At the DFT-PBE level, TiWTaC3 (Pm) shows an a-axis length of 4.400 angstrom, a lattice constant b of 4.393 angstrom and a lattice constant c of 6.940 angstrom.
At the PBE+D3(BJ) level, Pb_In (site 1 of 3) in In₃GaSe₂S₂ (P3m1, no. 156) (dopant: Pb, 16.7%) shows an a-axis length of 3.885 angstrom, a lattice constant c of 16.23 angstrom, an average distance from the dopant site to its 4 nearest neighbors of 2.890 angstrom and a volumetric strain based on volume per atom of -0.487 %.
According to rev-vdW-DF2, GeSb₂Se₄ (R3m, no. 160) has an a-axis length of 4.022 angstrom and a lattice constant c of 38.93 angstrom.
According to PBE+D3(BJ), As_Se (site 2 of 3) in ordered MoS₀.₅Se₁.₅ (P3m1, no. 156) (sublattice concentration 1/12) has an a-axis length of 3.251 angstrom, a lattice constant c of 12.37 angstrom, an average distance from the dopant site to its 3 nearest neighbors of 2.521 angstrom and a volumetric strain based on volume per atom of -1.078 %.
At the DFT-r2SCAN level, As substituting for Te (next to 2 Mo and 1 Re) in MoReS2Te2 (Imm2) (25% As) shows an a-axis length of 7.082 angstrom, a lattice constant b of 7.373 angstrom, a lattice constant c of 9.998 angstrom, an average distance from the dopant site to its 3 nearest neighbors of 2.654 angstrom and a volumetric strain based on volume per atom of -1.954 %.
According to DFT (LDA), Hg substituting for Al in B2 RuAl (Pm-3m) (1 in 16) has an a-axis length of 2.975 angstrom, an average distance from the dopant site to its 8 nearest neighbors of 2.625 angstrom and a volumetric strain based on volume per atom of 1.727 %.
According to r2SCAN+D3(BJ), ordered MoSe₁.₂₅S₀.₇₅ (Cm, no. 8) has an a-axis length of 26.18 angstrom, a lattice constant b of 3.251 angstrom, a lattice constant c of 5.623 angstrom and a cell angle beta (conventional cell) of 101.8 degrees.
At the DFT-PBEsol level, an isolated sheet of molybdenum sulfide (MoS₂) shows an a-axis length of 3.140 angstrom and a vertical distance between the top and bottom atoms of 3.119 angstrom.
At the DFT-PBEsol level, gold chromium vanadium oxide (AuCrV₂O₇) (C2, no. 5) shows an a-axis length of 7.135 angstrom, a lattice constant b of 7.983 angstrom and a lattice constant c of 4.952 angstrom.
According to DFT-PBE, a (010)-oriented film of W-Re compound WRe (slab thickness ca. 9 Å, Miller indices {110} referred to the underlying cubic lattice) has an a-axis length of 3.143 angstrom, a lattice constant b of 4.433 angstrom, a mean NN distance of 2.662 angstrom and a vertical distance between the top and bottom atoms of 6.713 angstrom.
At the DFT-PBE level, LiNaS (F-43m) shows an a-axis length of 6.207 angstrom, a D_calc of 1.722 g/cm^3, a mean NN distance of 2.688 angstrom and a mean separation ⟨d⟩ between sodium and its 4 closest neighbors of 2.688 angstrom.
According to DFT-r2SCAN, Si_Al (next to 6 Al, 3 Cu and 3 Rh) in Rh-Cu-Al compound RhCu₂Al₂ (R3m, no. 160) (dopant: Si, 7.14%) has an a-axis length of 2.753 angstrom, a lattice constant c of 30.45 angstrom, an average distance from the dopant site to its 12 nearest neighbors of 2.633 angstrom and a volumetric strain based on volume per atom of -0.226 %.
According to DFT-PBEsol, rutile VO₂ (P4₂/mnm, no. 136) has an a-axis length of 4.538 angstrom and a lattice constant c of 2.804 angstrom. As measured, it has a = 4.54 Å (rutile, X-ray diffraction).
At the DFT-PBEsol level, ordered In₀.₇₅Al₀.₂₅As (R3m, no. 160) shows an a-axis length of 4.234 angstrom and a lattice constant c of 41.50 angstrom.
At the DFT-PBE level, CsRbGeF₆ (F4̄3m, no. 216) shows an a-axis length of 9.008 angstrom, a D_calc of 3.680 g/cm^3, a mean NN distance of 2.142 angstrom and a shortest interatomic distance of 1.837 angstrom.
According to DFT-PBE, In5AlAs2Sb4 (P3m1) has an a-axis length of 4.539 angstrom and a lattice constant c of 22.23 angstrom.
According to DFT (LDA), ZrNi5 (F-43m) has an a-axis length of 6.540 angstrom. In the lab, ZrNi5 (F-43m) shows a = 6.71 Å (powder X-ray diffraction).
At the DFT-PBE level, a (100)-oriented film of ruthenium cobalt silicide (RuCoSi₂) (roughly 9 angstroms thick) shows an a-axis length of 4.610 angstrom, a lattice constant b of 4.612 angstrom, a mean NN distance of 2.317 angstrom and a vertical distance between the top and bottom atoms of 8.009 angstrom.
At the DFT-PBE level, barium zirconium niobium oxide (Ba₂ZrNbO₆) (P4/mmm, no. 123) shows an a-axis length of 5.911 angstrom, a lattice constant c of 4.177 angstrom, a D_calc of 6.312 g/cm^3, a mean NN distance of 2.241 angstrom and a mean separation ⟨d⟩ between niobium and its 6 closest neighbors of 2.061 angstrom.
At the DFT-PBEsol level, Ni substituting for Pt (next to 11 Pt and 1 Ti) in TiPt8 (I4/mmm) (4.17% Ni) shows an a-axis length of 8.274 angstrom, a lattice constant c of 3.876 angstrom, an average distance from the dopant site to its 12 nearest neighbors of 2.738 angstrom and a volumetric strain based on volume per atom of -0.945 %.
According to DFT-PBE, magnesium ruthenium nitride (MgRuN₂) (R3m, no. 160) has an a-axis length of 3.270 angstrom, a lattice constant c of 16.15 angstrom, a D_calc of 5.107 g/cm^3, a mean NN distance of 1.938 angstrom and a shortest interatomic distance of 1.870 angstrom.
According to DFT-PBEsol, Ga_Si in sinoite (Si₂N₂O) (sublattice concentration 1/12) has an a-axis length of 9.017 angstrom, a lattice constant b of 5.550 angstrom, a lattice constant c of 4.915 angstrom, an average distance from the dopant site to its 4 nearest neighbors of 1.863 angstrom and a volumetric strain based on volume per atom of 2.481 %.
According to DFT-PBEsol, Pb_Ga in cadmium zinc gallium oxide (CdZnGa₄O₈) (F4̄3m, no. 216) (sublattice concentration 1/8) has an a-axis length of 8.635 angstrom, an average distance from the dopant site to its 6 nearest neighbors of 2.270 angstrom and a volumetric strain based on volume per atom of 4.677 %.
According to DFT-PBE, Bi_Sn in Mg₂SnSiN₄ (C2, no. 5) (sublattice concentration 1/4) has an a-axis length of 10.26 angstrom, a lattice constant b of 4.762 angstrom, a lattice constant c of 9.385 angstrom, an average distance from the dopant site to its 4 nearest neighbors of 2.244 angstrom and a volumetric strain based on volume per atom of 1.801 %.